rock-salt ZrN (Fm-3m), +1% uniaxial strain along [001] by PW91 => theoretical band gap 0.00 eV [experimental value: unstrained ZrN (Fm-3m): band gap 0 eV (a metal, no gap)]
TiS$_2$, two-dimensional structure by GFN1-xTB (tight binding) (remark: without LO-TO splitting) => highest zone-center phonon 307 cm-1
Pb5STe4 (I4/mmm) by SCAN => hole mass (harmonic mean over directions) 0.127 m_e
Ga$_6$AlN$_7$ (C2/m, monoclinic) by DFT (PBE) => volume 9.5 Å³/atom
antifluorite K$_2$O, uniaxial [111] strain of +1.6% by DFT-LDA => energy relative to the unstrained cell 0.405 meV/atom, uniaxial stress, positive in tension 0.479 GPa
B$_2$PN (P$\bar{4}$m2, tetragonal) by DFT (PBE) => electron effective mass 0.29 m_e
W$_3$GeSi$_5$ (Cm, monoclinic), uniaxial [010] strain of +1.5% by DFT (PBEsol) (remark: doubtful) => density of states within about 0.2 eV of the Fermi level 0.099 states/eV per atom
WMoS$_4$, two-dimensional structure, uniaxially strained in-plane by +3%, normal to a shortest lattice vector by HSE03 => electron affinity 4.11 eV
NaLiNb$_2$O$_6$ (R3, rhombohedral), biaxially strained by +1.5% in the (11$\bar{2}$0) plane by DFT (PBEsol) => energy relative to the unstrained cell 3.089 meV/atom, mean in-plane stress, positive in tension 3.083 GPa
K$_2$Sr$_8$Si$_3$S$_5$ (Fmm2, orthorhombic), pressure: 1 GPa by SevenNet-l3i5 (machine-learned potential) => volume 28.8 Å³/atom
Li$_2$In$_2$SiGe$_3$O$_{12}$ (P1, triclinic) by revTPSS => theoretical band gap 2.80 eV
ScCu$_2$ (I4/mmm, tetragonal), biaxially strained by -1.6% in the (001) plane by DFT (PBE) => lattice constant a 3.261 Å, lattice constant c 8.504 Å, density 6.317 g/cm³, mean distance to the nearest neighbour 2.671 Å, shortest distance from Sc to its first shell of neighbours 2.745 Å, longest distance from Sc to its first shell of neighbours 2.763 Å
AgIn (P4/mmm), +1% biaxial strain in the (110) plane by MS2 => density of states within about 0.2 eV of the Fermi level 0.338 states/eV per atom, mean Fermi velocity 12.10 10⁵ m/s
GaB$_7$N$_4$As$_4$ (Pmm2, orthorhombic) by DFT-LDA (remark: doubtful: it includes the strain energy of another functional's geometry) => formation energy -0.16 eV/atom
LaSO (Cmce, orthorhombic), uniaxial strain ∥ [100]: +1.5%, transverse dimensions constant by r2SCAN0 => theoretical smallest direct gap 4.036 eV
Sr$_3$Zr$_2$RuO$_9$ (P4/mmm, tetragonal) by r2SCAN meta-GGA => magnetic moment 0.14 μB/atom
MgCdSSe (Pmm2) by revPBE => lowest optical phonon at the zone centre (negative if imaginary) 67.25 cm⁻¹
TaV$_3$C$_4$ (Pm$\bar{3}$m, cubic) by r2SCAN meta-GGA => density of states within about 0.2 eV of the Fermi level 0.530 states/eV per atom, shear modulus (Hill average) 229.8 GPa, Young's modulus (Hill average) 556.1 GPa, elastic constant C11 684.0 GPa, elastic constant C12 137.5 GPa, elastic constant C44 204.7 GPa
LiCuS (P6$_3$/mmc, hexagonal) by r2SCAN meta-GGA (remark: without LO-TO splitting) => highest zone-center phonon 362 cm-1
Sn$_2$SiGeO$_8$ (Cmmm, orthorhombic), pressure: 4 GPa by r2SCAN meta-GGA => hole mass (harmonic mean over directions) 1.381 m_e
FeB-type TiSi, biaxially strained by +0.75% in the (001) plane by optB88-vdW => density of states within about 0.2 eV of the Fermi level 0.319 states/eV per atom
hexagonal CsMgCl3 (P63/mmc), -0.5% biaxial strain in the (0001) plane by PBE0@PBE => theoretical smallest direct gap 7.236 eV [experimental value: unstrained CsMgCl3 (P63/mmc): band gap 8.5 eV]
GeSi3O8 (Immm), +4.5% shear strain between [010] and [001] by DFT (PBE) => electron effective mass 0.39 m_e
La$_4$InSnGe$_4$ (P4/m, tetragonal) by DFT (PBE) => elastic constant C44 40.67 GPa
PtAu (Pm$\bar{3}$m, cubic) by r2SCAN meta-GGA => formation energy 0.12 eV/atom
2H-SiC by BLYP => volume 11.0 Å³/atom [experimental value: volume 10.34 Å³/atom (diffraction)]
ScInGa$_2$O$_6$ (R3, rhombohedral), pressure: 3 GPa by MACE-MPA-0 (machine-learned potential) => volume 11.0 Å³/atom
NaInSTe (Pmm2) by DFT-LDA (remark: doubtful: it includes the strain energy of another functional's geometry) => formation energy -0.61 eV/atom
CoFeNi$_6$ (Cmmm, orthorhombic) by MEAM (force field) (remark: without LO-TO splitting) => highest zone-center phonon 308 cm-1
LiPdAl2 (Fm-3m), at 5 GPa by DFT (PBEsol) => bulk modulus 135 GPa
CrMoN2 (R-3m) by optB88-vdW (remark: not the ground state) => volume 9.7 Å³/atom
SrCaAsI (Pmm2), +0.5% biaxial strain in the (001) plane by optB88-vdW => electron effective mass 0.27 m_e